Computed values

(11-20)-oriented AlZnAsSe surface in R3m / r2SCAN / adsorption energy of whole H2 in r2SCAN: -0.06 eV
CoZr3N in Cmcm / r2SCAN / density: 7.12 g/cm³ / energy above competing phases: -8 meV/atom / cohesive energy: 6.28 eV/atom / states at Fermi level: 0.43 per eV per atom
Ti3V2Mn3 in Immm / r2SCAN / formation energy: -0.10 eV per atom
InV3O9 in P21/m / derived from a search for surface states (r2SCAN) (remark: the crystal distorts in a learned potential) / share of the crystal's semilocal gap that the face keeps: 95 %
Sn2MnO6 in P42/mnm / r2SCAN+U+rVV10 / shear modulus: 106 GPa / Young's modulus: 274 GPa
Al2Mo3Si4 in C2 / r2SCAN / net magnetic moment: 0.00 μB per atom
Cd5TeSe4 in P3m1, interstitial S / r2SCAN+rVV10 / binding energy of one added S atom: -0.94 eV / volume that one added S atom takes up: 13.3 Å³ / change of the cell's net moment with one S atom added: 0.00 μB
Mg3AgAu6 in P21/m / r2SCAN / formation energy: -0.43 eV per atom
ZrAs2 in Pnma / r2SCAN / elongation of the equilibrium shape: 1.01 / flatness of the equilibrium shape: 1.07 / share of the equilibrium shape on its main form of face: 27 % / mean surface energy of the equilibrium shape: 1.06 J/m² / formation energy of a 5 nm particle: -0.798 eV per atom / sphericity of the equilibrium shape: 0.94
HgSb2 in P-3m1 / r2SCAN / bulk modulus: 25 GPa
Fe4Ir3 in C2/m, (11-1) surface / r2SCAN / surface energy: 2.39 J/m²
B1 lanthanum bismuthide / PBEsol / density: 8.20 g/cm³ / energy above competing phases: -158 meV/atom / states at Fermi level: 0.14 per eV per atom
RhMgCe in P-62m / r2SCAN / volume: 21.7 Å³ per atom
Pb23SnO24 in Amm2 / HSE06+D3 / calculated band gap with spin-orbit coupling: 1.51 eV / density: 9.60 g/cm³ / energy above competing phases: 16 meV/atom
Ca7BaGe16O40 in C2 / HSE06 / volume: 11.6 Å³ per atom
(001)-oriented MoZrN surface in P4/nmm / RPBE / adsorption energy of CO by RPBE: -0.52 eV
GaHg2AgSe4 in I-42m, neutral silver vacancy defect / r2SCAN+rVV10 / change of the net moment by a vacancy: 0.00 μB
Ag2ZnGeTeS3 in Cm, (110) surface / r2SCAN / surface energy: 0.37 J/m²
hafnium triselenide in P21/m / r2SCAN+D4 / net magnetic moment: 0.00 μB per atom
ScCu3Al2 in P-3m1 / r2SCAN / volume: 14.4 Å³ per atom
TiLuGe in P4/nmm / r2SCAN / net magnetic moment: 0.17 μB per atom
SnBa3O5 in Amm2 / r2SCAN / calculated band gap: 3.17 eV
CuSbTe in C2/m, (100) surface / RPBE / adsorption energy of CO by RPBE: -0.22 eV / adsorption energy of COOH by RPBE: 0.39 eV / adsorption energy of CO less that of COOH by RPBE: -0.61 eV
InBiTe2 in R-3m / HSE06 / calculated band gap: 0.00 eV
RaCu2GeS4 in P3121 / a calculation of effective masses (r2SCAN on HSE06's structure, without spin-orbit coupling) / holes' distance to the next band at their edge: 0.05 eV
W2NiLi2O8 in P-1 / r2SCAN+U / volume: 10.3 Å³ per atom [lab value: volume = 10.34 Å³/atom (diffraction)]
(110)-oriented alpha-manganese molybdate surface / r2SCAN+U / adsorption energy of H2O on a metal or metalloid ion: -0.59 eV / adsorption energy of NH3 on a metal or metalloid ion: -0.80 eV / adsorption energy of H2O on a metal or metalloid ion less that of NH3: 0.21 eV
ordered In0.5Ga0.5O in R-3m / HSE06 / density: 7.13 g/cm³ / energy above competing phases: 82 meV/atom
Y6BiSe4 in Cmcm / r2SCAN+rVV10 / bulk modulus: 77 GPa
NbSm3O7 in Cmcm / HSE06 (remark: 4f levels left out) / calculated band gap: 4.27 eV
InHg2CuS4 in Pmn21 / HSE06 / calculated least direct gap: 0.73 eV
AlCa3N3 in P21/c / r2SCAN / density: 3.09 g/cm³ / energy above competing phases: -8 meV/atom / cohesive energy: 4.67 eV/atom [lab value: density = 2.993 g/cm³ (monoclinic, single crystal, calculated from X-ray cell)]